| crystal | symmetry | case | theory | remark | result | lab value |
|---|---|---|---|---|---|---|
| PtCu | Pm-3m, cubic | - | PET-MAD-S 1.6 (machine-learned potential) | - | total-energy difference E − E_P3m1 -17.60 meV/atom | - |
| ScAlN2 | P3m1, trigonal | - | GW (G₀W₀@PBEsol) | - | calculated smallest direct gap 4.556 eV | - |
| SiGe | R-3m, rhombohedral | +2% biaxial strain in (0001), no Poisson relaxation | Tersoff (force field) | - | lowest zone-centre optic mode frequency (negative when imaginary) 139.1 cm-1 | - |
| GeSSe | P63mc | - | DFT (PBE) | doubtful: it includes the strain energy of another functional's geometry | formation energy -0.14 eV per atom | - |
| PtAs | P63/mmc | - | PET-OMat-S (machine-learned potential) | - | formation energy -0.24 eV per atom | - |
| GeSi4C5 | R3m, rhombohedral | - | SevenNet-l3i5 (machine-learned potential) | - | formation energy 0.51 eV per atom | - |
| GeCSi2O8 | P3, trigonal | at 5 GPa | PBEsol+D3(BJ) | - | calculated band gap E_g 4.26 eV | - |
| SiTiN | Pmn21 | - | PET-OMat-S (machine-learned potential) | without LO-TO splitting | maximum zone-center phonon frequency (no LO-TO splitting) 551 cm-1 | - |
| CaCo2Si3 | P6/mmm, hexagonal | - | DFT (PBE) | - | unit-cell parameter a 8.812 angstrom; c 3.772 angstrom | - |
| InPN2 | Pmmn, orthorhombic | fixed InBN2 cell | rev-vdW-DF2 | - | nearest-neighbor distance averaged over all atoms 1.654 angstrom; average distance from the P site to its 3 nearest neighbors 1.583 angstrom | - |
| Sb4Se3Te3 | - | freestanding sheet | r2SCAN meta-GGA | - | calculated smallest direct gap 1.052 eV | - |
| FeCoPtNi | Pmmm | +0.8% biaxial strain in the (010) plane | DFT-LDA | - | net magnetic moment μ 1.36 Bohr magnetons per atom | unstrained Fe0.25Co0.25Ni0.25Pt0.25 (alloy, Fm-3m): saturation moment per atom 1.464 μB (magnetization isotherm at 50 K) |
| GaIn3Sb4 | Amm2, orthorhombic | under uniaxial strain of +2.4% in the [010] direction | r2SCAN meta-GGA | - | mean atomic volume 34.0 Å^3/atom | - |
| CdZn2S2Se | I-4m2 | +2% uniaxial strain along [100], other dimensions held | DFT (PBEsol) | without LO-TO splitting | maximum zone-center phonon frequency (no LO-TO splitting) 298 cm-1 | - |
| GaAl | R-3m | -1.5% biaxial strain in the (10-10) plane | DFT (PBE) | - | mean atomic volume 17.4 Å^3/atom | - |
| potassium tantalate (KTaO3) | Cmcm, orthorhombic | - | HSE06@PBE | - | calculated smallest direct gap 5.872 eV | KTaO3 (Pm-3m): smallest direct gap 4.35 eV (single crystal, spectroscopic ellipsometry) |
| Ta2S5 | Pmmn | - | r2SCAN meta-GGA | - | hole effective mass (harmonic mean over directions) 1.403 m_e | - |
| ZrCo6Ge3Si3 | P-6m2, hexagonal | under biaxial strain of +1.6% in the (0001) plane | SevenNet-0 (machine-learned potential) | - | strain energy per atom 5.871 meV/atom; average in-plane stress (tensile positive) 4.378 GPa | - |
| rock-salt HgS | Fm-3m | at 6 GPa | DFT (PBE) | - | mean atomic volume 20.1 Å^3/atom | HgS (F-43m) at ambient pressure: volume 25.05 Å³/atom (diffraction) |
| W2Mo2S5Se3 | Pm, monoclinic | uniaxially strained by +2.4% along [100], zero transverse strain | PBE+D3(BJ) | - | hole effective mass (harmonic mean over directions) 0.746 m_e; strain energy per atom 6.657 meV/atom; uniaxial stress (tension positive) 4.880 GPa | - |
| HfTiCu2Ge2 | I4mm, tetragonal | - | DFT (PBEsol) | - | unit-cell parameter a 3.683 angstrom; c 13.23 angstrom; mass per unit volume 9.232 g/cm3; nearest-neighbor distance averaged over all atoms 2.555 angstrom | - |
| Sr3HfSn2O9 | P4/mmm, tetragonal | - | r2SCAN meta-GGA | - | calculated band gap E_g 2.33 eV | - |
| CrVPt2Cd2 | R3m, rhombohedral | - | DFT (PBE) | not the ground state | formation energy 0.15 eV per atom | - |
| CeRhIn5 | P4/mmm, tetragonal | - | DFT (PBEsol) | - | density of electronic states g(E) within roughly 0.2 eV on either side of the Fermi level 1.026 states/eV per atom; spin polarisation near the Fermi level 46.30 %; largest atomic spin magnetic moment 0.640 Bohr magnetons | ordered moment 0.8 μB (for Ce, approximate value) |
| HfZrTi2O8 | C2/m, monoclinic | under biaxial strain of +0.5% in the (100) plane | DFT (PBE) | - | effective mass of electrons 0.97 m_e | - |
| Pt2Pd2GeSi3 | Pm | -0.75% uniaxial strain along [010] | DFT (PBEsol) | - | mean atomic volume 15.0 Å^3/atom | - |
| Hg6SSe5 | R3 | - | DFT (PBEsol) | - | lowest zone-centre optic mode frequency (negative when imaginary) 20.70 cm-1 | - |
| CaSrNF | R3m, rhombohedral | - | DFT (PBEsol) | - | static k value 21.3 | - |
| lithium thiogallate (LiGaS2) | P2_1, monoclinic | uniaxially strained by +3.6% along [100], zero transverse strain | DFT (PBEsol) | - | uniaxial stress (tension positive) 2.462 GPa | - |
| SnGeS2 | Cmc2_1, orthorhombic | - | rev-vdW-DF2 | - | mass per unit volume 4.565 g/cm3; nearest-neighbor distance averaged over all atoms 2.485 angstrom; unit-cell parameter a 5.657 angstrom; b-axis lattice constant 5.750 angstrom; c 11.43 angstrom; mean radius of the first coordination shell around the sulfur site 2.513 angstrom | - |
| 4H-zinc selenide | - | - | DFT (PBEsol) | - | lowest zone-centre optic mode frequency (negative when imaginary) 43.86 cm-1 | - |
| BaSrW2O6 | P4/mmm, tetragonal | - | PET-OMat-S (machine-learned potential) | without LO-TO splitting | maximum zone-center phonon frequency (no LO-TO splitting) 582 cm-1 | - |